Task: estimate the DFT-LDA result for SnS (tin(II) sulfide) (Fm3̄m, no. 225) (in the unit cell of PbS).
Answer: compression modulus 51 GPa
Experiment gives unstrained SnS (Pnma) a bulk modulus of 38.68 GPa (polycrystal, 97% dense, ultrasonic speeds).

Task: estimate the PBE+D3(BJ) result for VW2MoS8 (P3m1).
Answer: atomic volume 17.1 Å^3/atom

Task: estimate the PET-MAD-S 1.6 (machine-learned potential) result for Si₃C₂Ge (P3m1, no. 156).
Answer: lowest zone-center optical phonon frequency (negative if imaginary) 113.4 cm⁻¹

Q: What does GGA-PBE give for a sheet of HfNbTe4?
A: The calculated band gap is 0.00 eV.

Task: estimate the GGA-PBE result for ScAsO₄ (scandium arsenate) (I4̄, no. 82).
Answer: atomic volume 23.1 Å^3/atom

Task: estimate the GGA-PBE result for CsCl-type nickel monoaluminide (+2% strain along [110], no Poisson relaxation).
Answer: calculated band gap 0.00 eV
As measured, unstrained NiAl (CsCl structure, Pm-3m) has a band gap of 0 eV (metallic, no gap).

Q: What does mBJ give for Cd₄HfSnO₈ (P2/m, no. 10) (-1% biaxial strain parallel to (010))?
A: The calculated band gap is 2.73 eV.

Q: What does r2SCAN+D3(BJ) give for Al2B2N3P (P-6m2)?
A: The direction-averaged hole mass m_h (harmonic mean) is 0.256 m₀.

Q: What does PBE+D3(BJ) give for tetragonal BiOBr (P4/nmm)?
A: The volumetric mass density is 8.042 g/cc, the nearest-neighbor distance averaged over all atoms is 2.623 angstrom, the lattice parameter a is 3.940 angstrom, the lattice constant c is 8.109 angstrom and the average Br-site bond length (17 nearest neighbors) is 3.601 angstrom.
In experiments on it, the density is 8.08 g/cm³ (288 K) and a = 3.92, c = 8.09 Å (PbFCl type).

Q: What does r²SCAN give for Sc₂InN₃ (P3̄m1, no. 164) (-2% axial strain in the [0001] direction) (remark: without LO-TO splitting)?
A: The maximum zone-center phonon frequency (no LO-TO splitting) is 640 cm⁻¹.

Task: estimate the GGA-PBEsol result for cubic argentous oxide (Pn3̄m, no. 224) (remark: without LO-TO splitting).
Answer: maximum zone-center phonon frequency (no LO-TO splitting) 565 cm⁻¹
Measurements on it find a highest zone-centre phonon of 540 cm⁻¹ (powder, 300 K, far-infrared absorption).

Task: estimate the GGA-PBEsol result for FeNbO4 (Cmmm) (remark: not the ground state; doubtful).
Answer: electronic density of states near the Fermi level (within about 0.2 eV) 0.283 states/eV per atom and spin polarization around the Fermi energy -27.41 %